DFT results

Within DFT (PBE), AlAs is found to have a volume of 24 Å³ per atom. In experiments on it, the volume is 22.67 Å³/atom (diffraction).
Within DFT (PBEsol), Ga2NAs (space group P-4m2) is found to have a volume of 16 Å³ per atom.
In<sub>3</sub>Al<sub>2</sub>GaN<sub>6</sub> (space group Cm) was studied in DFT (PBE), where its volume equals 13 Å³ per atom.
SnGeSi<sub>10</sub> (space group Pm) was studied in GFN1-xTB (tight binding), where its volume equals 23 Å³ per atom.
Within r2SCAN meta-GGA, La<sub>2</sub>Ag<sub>4</sub>MgIn (space group P4/mmm) is found to have a volume of 24 Å³ per atom.
Ta<sub>2</sub>W<sub>2</sub>Se<sub>7</sub>Te (space group Cm) was studied in DFT-LDA, where its volume equals 21 Å³ per atom.
BaCaGe<sub>2</sub>O<sub>6</sub> (space group P4/mmm) was studied in MACE-MPA-0 (machine-learned potential), where its volume equals 12 Å³ per atom.
Within DFT (PBEsol), Mn3Sn (space group P63/mmc) is found to have a volume of 13 Å³ per atom.
Within DFT (PBE), NaFeF<sub>3</sub> (space group Cmcm) is found to have a volume of 12 Å³ per atom. In the lab, it shows a volume of 11.95 Å³/atom (300 K, diffraction).
Si (space group Ia-3) was studied in r2SCAN meta-GGA, where its volume equals 18 Å³ per atom. Experiment gives it a volume of 18.26 Å³/atom (diffraction).
NbZrTiN3 (space group Fmm2) was studied in DFT (PBEsol), where its volume equals 11 Å³ per atom.
cubic InN was studied in PBE+D3, where its volume equals 16 Å³ per atom. Measurements on InN (P63mc) find a volume of 15.39 Å³/atom (diffraction).